Simulation summary

ScB7N8 (space group Cm)
functional: r2SCAN+D3(BJ)
theoretical density: 2.582 g cm⁻³
mean nearest-neighbour distance: 1.472 Å
lattice constant a: 14.74 Å
b lattice parameter: 2.560 Å
unit-cell edge length c: 8.681 Å
lattice angle β of the conventional cell: 114.0 °

In1 N3 Sc2 (space group P-3m1)
functional: PBEsol
theoretical density: 5.860 g cm⁻³
mean nearest-neighbour distance: 2.250 Å
lattice constant a: 3.222 Å
unit-cell edge length c: 7.779 Å
average In-site bond length (6 nearest neighbors): 2.310 Å

As3 Nb4 P1 (space group P1), P1 order with 50% unlike pairs
functional: r2SCAN
theoretical density: 7.581 g cm⁻³
mean nearest-neighbour distance: 2.584 Å
lattice constant a: 6.328 Å
b lattice parameter: 6.855 Å
unit-cell edge length c: 7.666 Å

Co1 Ir1 Ru1 Si6 (space group Imm2)
functional: PBE
theoretical density: 6.723 g cm⁻³
mean nearest-neighbour distance: 2.328 Å
lattice constant a: 3.810 Å
b lattice parameter: 6.113 Å
unit-cell edge length c: 11.04 Å
average Ir-site bond length (8 nearest neighbors): 2.507 Å

Ba2 Cu1 Te3 (space group P-6)
functional: PBE
theoretical density: 4.027 g cm⁻³
mean nearest-neighbour distance: 2.825 Å
lattice constant a: 8.069 Å
unit-cell edge length c: 5.274 Å
average Te-site bond length (first coordination sphere): 2.518 Å

hexagonal YAlO3 (space group P63/mmc)
functional: PBEsol
theoretical density: 4.673 g cm⁻³
mean nearest-neighbour distance: 1.929 Å
lattice constant a: 3.442 Å
unit-cell edge length c: 11.35 Å
smallest separation between any aluminum atom and another atom: 1.807 Å
measured: a = 3.68, c = 10.52 Å (diffraction); YAlO3 (orthorhombic, Pnma): density = 5.35 g/cm³ (single crystal, undoped)

Nb1 Sb2 Ta1 (space group Imm2)
functional: PBEsol
theoretical density: 10.41 g cm⁻³
mean nearest-neighbour distance: 2.769 Å
lattice constant a: 3.680 Å
b lattice parameter: 3.706 Å
unit-cell edge length c: 12.10 Å
average Sb-site bond length (6 nearest neighbors): 2.778 Å

Hg3 Mg1 S2 Se2 (space group Cm)
functional: PBEsol
theoretical density: 6.654 g cm⁻³
mean nearest-neighbour distance: 2.530 Å
lattice constant a: 13.97 Å
b lattice parameter: 4.233 Å
unit-cell edge length c: 7.277 Å
lattice angle β of the conventional cell: 100.2 °

PbO (space group Fm-3m)
functional: rev-vdW-DF2
theoretical density: 10.40 g cm⁻³
mean nearest-neighbour distance: 2.612 Å
lattice constant a: 5.223 Å
smallest separation between any lead atom and another atom: 2.612 Å
measured: PbO (phase not stated): density = 9.3 g/cm³

TiCrN (space group P3m1)
functional: PBEsol
theoretical density: 5.949 g cm⁻³
mean nearest-neighbour distance: 1.975 Å
lattice constant a: 2.887 Å
unit-cell edge length c: 4.403 Å
average Cr-site bond length (3 nearest neighbors): 1.943 Å

In2F (space group P-3m1)
functional: PBEsol
theoretical density: 6.869 g cm⁻³
mean nearest-neighbour distance: 2.649 Å
lattice constant a: 3.223 Å
unit-cell edge length c: 6.682 Å
average In-site bond length (3 nearest neighbors): 2.649 Å

O2 Zr1 (space group P4_2/nmc)
functional: PBEsol
theoretical density: 6.194 g cm⁻³
mean nearest-neighbour distance: 2.068 Å
lattice constant a: 3.576 Å
unit-cell edge length c: 5.166 Å
smallest separation between any zirconium atom and another atom: 2.068 Å
measured: density = 6.1 g/cm³ (tetragonal), a = 3.592, c = 5.179 Å (diffraction)

F10 Ge3 Hf1 (space group Pmmm)
functional: PBE
theoretical density: 5.572 g cm⁻³
mean nearest-neighbour distance: 2.259 Å
lattice constant a: 3.695 Å
b lattice parameter: 6.538 Å
unit-cell edge length c: 7.234 Å
average Ge-site bond length (first coordination sphere): 2.586 Å

Co1 Ir1 Pt1 Ru1 (space group P4mm)
functional: PBEsol
theoretical density: 17.13 g cm⁻³
mean nearest-neighbour distance: 2.591 Å
lattice constant a: 2.680 Å
unit-cell edge length c: 7.385 Å
average Ir-site bond length (12 nearest neighbors): 2.698 Å

I6 K2 Te1 (space group Fm-3m)
functional: r2SCAN
theoretical density: 4.015 g cm⁻³
mean nearest-neighbour distance: 3.208 Å
lattice constant a: 11.70 Å
average K-site bond length (12 nearest neighbors): 4.135 Å

Cl8 Cs1 Rb1 (space group Pc)
functional: PBE
theoretical density: 2.445 g cm⁻³
mean nearest-neighbour distance: 2.487 Å
lattice constant a: 9.405 Å
b lattice parameter: 7.581 Å
unit-cell edge length c: 10.32 Å
lattice angle β of the conventional cell: 112.1 °

Ag1 Cs2 F6 Y1 (space group Fm-3m)
functional: LDA
theoretical density: 5.300 g cm⁻³
mean nearest-neighbour distance: 2.363 Å
lattice constant a: 8.973 Å
average Ag-site bond length (6 nearest neighbors): 2.354 Å

Ge1 Mg1 O2 (space group Amm2)
functional: PBE
theoretical density: 4.117 g cm⁻³
mean nearest-neighbour distance: 2.088 Å
lattice constant a: 4.156 Å
b lattice parameter: 4.152 Å
unit-cell edge length c: 18.08 Å
average Ge-site bond length (6 nearest neighbors): 2.420 Å

C1 Mg6 N1 Zn2 (space group P4/mmm)
functional: PBE
theoretical density: 3.048 g cm⁻³
mean nearest-neighbour distance: 2.339 Å
lattice constant a: 4.351 Å
unit-cell edge length c: 8.709 Å
average C-site bond length (6 nearest neighbors): 2.186 Å

Cu3Au-type Pd3Sn
functional: PBEsol
theoretical density: 11.57 g cm⁻³
mean nearest-neighbour distance: 2.811 Å
lattice constant a: 3.976 Å
average Pd-site bond length (12 nearest neighbors): 2.811 Å
measured: a = 3.978 Å (ordered Cu3Au type)

Ag4GaAl7 (space group R3m)
functional: PBEsol
theoretical density: 5.222 g cm⁻³
mean nearest-neighbour distance: 2.610 Å
lattice constant a: 4.266 Å
unit-cell edge length c: 41.78 Å
average Ag-site bond length (8 nearest neighbors): 2.612 Å

As2 O3 (space group P-3m1)
functional: PBEsol
theoretical density: 5.744 g cm⁻³
mean nearest-neighbour distance: 2.128 Å
lattice constant a: 3.515 Å
unit-cell edge length c: 5.346 Å
average As-site bond length (7 nearest neighbors): 2.245 Å
measured: As2 O3 (cubic, Fd-3m): density = 3.87 g/cm³

PtAl3 (space group P4/mmm)
functional: PBE
theoretical density: 7.297 g cm⁻³
mean nearest-neighbour distance: 2.727 Å
lattice constant a: 2.839 Å
unit-cell edge length c: 7.794 Å
average Pt-site bond length (12 nearest neighbors): 2.739 Å

Lu2 Mg9 Sc1 (space group P-3m1)
functional: PBE
theoretical density: 3.541 g cm⁻³
mean nearest-neighbour distance: 3.212 Å
lattice constant a: 6.472 Å
unit-cell edge length c: 7.932 Å
average Mg-site bond length (12 nearest neighbors): 3.237 Å

Ga1 Na1 Se1 Te1 (space group P6_3mc)
functional: r2SCAN+D3(BJ)
theoretical density: 4.402 g cm⁻³
mean nearest-neighbour distance: 2.739 Å
lattice constant a: 3.695 Å
unit-cell edge length c: 19.09 Å
average Na-site bond length (4 nearest neighbors): 3.062 Å

cubic PbTiO3 (space group Pm-3m), started as Pmmm
functional: PBE
theoretical density: 8.080 g cm⁻³
mean nearest-neighbour distance: 2.146 Å
lattice constant a: 3.964 Å
smallest separation between any lead atom and another atom: 2.803 Å
measured: a = 3.96 Å (cubic perovskite); PbTiO3 (P4mm): density = 7.9 g/cm³ (single crystal)

Ge1 O8 Si1 Zr2 (space group Imm2)
functional: r2SCAN
theoretical density: 5.303 g cm⁻³
mean nearest-neighbour distance: 1.856 Å
lattice constant a: 6.448 Å
b lattice parameter: 6.528 Å
unit-cell edge length c: 6.117 Å
average Zr-site bond length (6 nearest neighbors): 2.083 Å

C1 N1 Ta1 V1 (space group P4/mmm)
functional: PBEsol
theoretical density: 10.87 g cm⁻³
mean nearest-neighbour distance: 2.116 Å
lattice constant a: 3.051 Å
unit-cell edge length c: 4.232 Å
average V-site bond length (6 nearest neighbors): 2.144 Å

Mo3C2Si (space group P63/mmc)
functional: PBEsol
theoretical density: 7.996 g cm⁻³
mean nearest-neighbour distance: 2.201 Å
lattice constant a: 3.066 Å
unit-cell edge length c: 17.34 Å
average Mo-site bond length (first coordination sphere): 2.141 Å

Ag1 Au2 (space group P6_3/mmc)
functional: PBEsol
theoretical density: 16.21 g cm⁻³
mean nearest-neighbour distance: 2.705 Å
lattice constant a: 4.641 Å
unit-cell edge length c: 5.510 Å
average Ag-site bond length (11 nearest neighbors): 2.875 Å

O4 Pb1 S1 (space group Pmn2_1)
functional: PBE
theoretical density: 5.348 g cm⁻³
mean nearest-neighbour distance: 1.661 Å
lattice constant a: 7.421 Å
b lattice parameter: 5.034 Å
unit-cell edge length c: 5.041 Å
average Pb-site bond length (6 nearest neighbors): 2.649 Å
measured: O4 Pb1 S1 (anglesite, Pnma): density = 6.38 g/cm³ (specific gravity)

Si4 Ta2 Ti1 Zr1 (space group Pmm2)
functional: PBEsol
theoretical density: 8.155 g cm⁻³
mean nearest-neighbour distance: 2.591 Å
lattice constant a: 3.633 Å
b lattice parameter: 7.503 Å
unit-cell edge length c: 4.582 Å
average Ta-site bond length (first coordination sphere): 2.788 Å